1. LaLi3CSe(11-20) surface (P3m1), 10.1 Å thick: PBEsol E_vac − E_CBM 1.97 eV
2. Ni3AlBe2 (P-3m1): SevenNet-0 (machine-learned potential) bulk modulus B 186 GPa
3. AlBN2 (Cm), neutral native B interstitial (B_i), calculated in a cell of 32 atoms: r2SCAN M_tot per cell 1 Bohr magnetons, largest atomic spin magnetic moment 0.253 Bohr magnetons
4. AlGaSb2(11-20) surface (P3m1), 6.5 Å thick: HSE06@PBE calculated band-gap energy 0.91 eV
5. Ta2HfC3 (I4/mmm): PBEsol N(E) within ~0.2 eV of EF 0.283 states/eV per atom
6. RuIr (P-6m2), neutral Ru vacancy, 36-atom cell, Ru-rich: PBE (remark: doubtful: it includes the strain energy of another functional's geometry) defect formation energy 1.36 eV
7. TaHf2C3 (P-3m1): r2SCAN N(E) within ~0.2 eV of EF 0.208 states/eV per atom
8. In2SeS (P-3m1), 2D form, 2 ML: PBE+D3 ionisation energy 5.74 eV
9. SiGeN2O(100) surface (P2_1), 9.5 Å thick: r2SCAN ionisation energy 6.97 eV
10. Ga2O3 (R-3): r2SCAN+D4 cell volume per atom 10.0 Å³/atom [measured: Ga2O3 (C2/m): volume 10.44 Å³/atom (273 K, diffraction)]
11. Si3C2Sn (P3m1), (11-20) surface, 3.5 Å film: PBE surface formation energy 0.54 J/m²
12. MoSSe (P-6m2), neutral Mo monovacancy (VMo) (next to 6 Se), relative to the pure elements, supercell of 24 atoms: SevenNet-0+D3(BJ) (machine-learned potential) defect formation energy 3.76 eV
13. SnSi5C6 (P3m1), In substituting for Si (site 5 of 5), 1 in 15: RPBE (remark: doubtful: it includes the strain energy of another functional's geometry) substitution energy E_sub 3.27 eV
14. Bi2Pt2ScLu (R3m): PET-OMAD-S (machine-learned potential) Voigt–Reuss–Hill shear modulus 45.22 GPa, Young's modulus E in the Hill approximation 117.8 GPa, C11 161.4 GPa, C12 69.45 GPa, C13 67.67 GPa, C33 163.7 GPa
15. B12P6As3BiSb2 (Pm): PBEsol formation enthalpy 0.00 eV per atom
16. Bi2Sb2Se3Te3(010) surface (C2/m), 6.3 Å thick: PBEsol nearest-neighbor distance averaged over all atoms 2.739 angstrom, separation of the film's two opposite outermost atomic planes 4.321 angstrom, separation of the closest pair of atoms 2.487 angstrom
17. Al6WNb (Cmmm), neutral Al antisite on the Nb site (AlNb), relative to the pure elements, supercell of 32 atoms: LAK (remark: doubtful: it includes the strain energy of another functional's geometry) defect formation energy 2.73 eV
18. chalcopyrite GaCuSe2 (I-42d): rev-vdW-DF2 (remark: doubtful: it includes the strain energy of another functional's geometry) formation enthalpy -0.46 eV per atom [measured: formation enthalpy -316.6 kJ/mol]
19. hcp Li (P63/mmc), (0001) surface, 10.0 Å film: LDA calculated band-gap energy 0.00 eV [measured: bulk Li (bcc, Im-3m): band gap 0 eV (a metal, no gap)]
20. CrTiC2 (R-3m), neutral Ti monovacancy (VTi), relative to the pure elements, supercell of 28 atoms: MACE-MPA-0 (machine-learned potential) defect formation energy 5.43 eV
21. Pb3SnSeS3 (Pm-3m): PET-MAD-S 1.6 (machine-learned potential) ν (Hill average) 0.289, longitudinal wave speed cL in a polycrystal 3.571 km s⁻¹, speed of sound (shear waves, polycrystal) 1.944 km s⁻¹, elastic Debye temperature θD 215.2 K
22. CrKAs2S7 (C2), Te substitutional on S (TeS) (site 1 of 4), substitution level 1/21: PBE M_tot per cell 9 Bohr magnetons, largest atomic spin magnetic moment 2.542 Bohr magnetons
23. InGa3Al2As5N (Cm): SevenNet-0 (machine-learned potential) cell volume per atom 22.6 Å³/atom
24. BiSb3Se3Te3 (Cm), neutral Bi-on-Sb antisite (site 2 of 3), 30-atom cell: PBE+D3(BJ) average outward breathing displacement of the defect's nearest neighbours 0.054 angstrom, greatest distance moved by any host atom 0.095 angstrom
25. NaK2Cl3 (P-3m1): HSE06 calculated largest eigenvalue gap in the neighborhood of the Fermi level 6.556 eV, calculated energy gap between occupied and unoccupied states 6.556 eV
26. MoW(010) surface (Pmm2), 15.6 Å thick: PBEsol vacuum work function 4.81 eV
27. Hf3CN2(100) surface (C2/m), 14.6 Å thick: r2SCAN (remark: doubtful: it includes the strain energy of another functional's geometry) surface formation energy 3.66 J/m²
28. SnGe6C (P3m1), Sb substitutional on Sn (SbSn), substitution level 1/4: PBE+D3 N(E) within ~0.4 eV of EF 0.124 states/eV per atom
29. GaBP2 (P-4m2), Fe substitutional on Ga (FeGa), substitution level 1/8: MACE-MPA-0 (machine-learned potential) substitution energy E_sub 0.11 eV
30. Hf2CSn MAX phase (P63/mmc), neutral Sn-on-Hf antisite, 32-atom cell, from the pure elements: SCAN (remark: doubtful: it includes the strain energy of another functional's geometry) defect formation energy 4.64 eV
31. Co7Fe9 (Pm-3m), Mn substitutional on Fe (MnFe) (next to 8 Fe), x_Mn = 5.56%: PBEsol N(E) within ~0.4 eV of EF 0.737 states/eV per atom, spin polarization P close to the Fermi level -31.45 %, M_tot per cell 72.22 Bohr magnetons, largest atomic spin magnetic moment 2.727 Bohr magnetons
32. HgCdTe2(11-20) surface (P3m1), 11.5 Å thick: HSE06 ionisation energy 5.61 eV